Simulation summary

CoCuPtAl2 [Pmn2_1], 2 + 2 superlattice / DFT-PBEsol / density of states N(E) averaged over approximately E_F ± 0.4 eV: 0.567 states/eV per atom
1T-PdTe2 / optB88-vdW / stiffness matrix element C33: 56.11 GPa / stiffness matrix element C44: 16.68 GPa / Voigt-Reuss-Hill Poisson ratio ν_VRH: 0.311 / aggregate compressional wave velocity V_P: 3.275 km/s / polycrystalline transverse sound velocity: 1.715 km/s / θ_D^el: 191.5 K [observed: Debye temperature 207 K (CdI2-type 1T, single crystal, calorimetric, specific heat)]